Simulation summary

In experiments on WSe2 (1H monolayer, P63/mmc), the hole mass is 0.4 m_e (monolayer, doped, scanning SET compressibility). With PBE+D3(BJ), we obtain for 2H-WSe2 (space group P63/mmc) (+3% shear strain between [1-100] and [0001]) a hole mass (harmonic mean over directions) of 0.829 m_e, an energy relative to the unstrained cell of 1.268 meV/atom and a shear stress of 0.661 GPa.

With GGA-PBEsol, we obtain for ZrSiC2 (space group #160) (-0.8% uniaxial strain along [0001]) a hole mass (harmonic mean over directions) of 0.775 m_e, an energy relative to the unstrained cell of 0.843 meV/atom and a uniaxial stress, positive in tension of -2.503 GPa.

With r²SCAN, we obtain for LaHO2 (space group #11) (-4.5% biaxial strain in the (001) plane) a hole mass (harmonic mean over directions) of 3.168 m_e, an energy relative to the unstrained cell of 28.85 meV/atom and a mean in-plane stress, positive in tension of -7.769 GPa.

With GGA-PBE, we obtain for Ga3B3N5As (space group #8) (remark: doubtful) a hole mass (harmonic mean over directions) of 0.391 m_e.

With r2SCAN+D3(BJ), we obtain for In5AlP6 (space group Cm) (-1.5% uniaxial strain along [001]) a hole mass (harmonic mean over directions) of 0.225 m_e.

With LDA, we obtain for ScInO3 (space group #194) a hole mass (harmonic mean over directions) of 1.373 m_e.

Calculations on Hf2TiVO8 (space group Cm) with PBE+U (remark: doubtful) yield a hole mass (harmonic mean over directions) of 6.155 m_e.

Calculations on LaBi2FeO6 (space group R3) (at 5 GPa) with GGA-PBEsol (remark: doubtful) yield a hole mass (harmonic mean over directions) of 2.099 m_e.

With revPBE, we obtain for KNaH2Te2 (space group #6) a hole mass (harmonic mean over directions) of 0.679 m_e.

With PBEsol+U, we obtain for TiGeO4 (space group #216) (on the lattice of SiGeO4) (remark: doubtful) a hole mass (harmonic mean over directions) of 2.138 m_e.

With r²SCAN, we obtain for Cs2SnBr3I3 (space group #160) (-1% biaxial strain in the (11-20) plane) a hole mass (harmonic mean over directions) of 0.837 m_e, an energy relative to the unstrained cell of 0.665 meV/atom and a mean in-plane stress, positive in tension of -0.221 GPa.

Calculations on cubic perovskite SrSnO3 (at 16 GPa) with r2SCAN+SOC (remark: doubtful) yield a hole mass (harmonic mean over directions) of 0.960 m_e.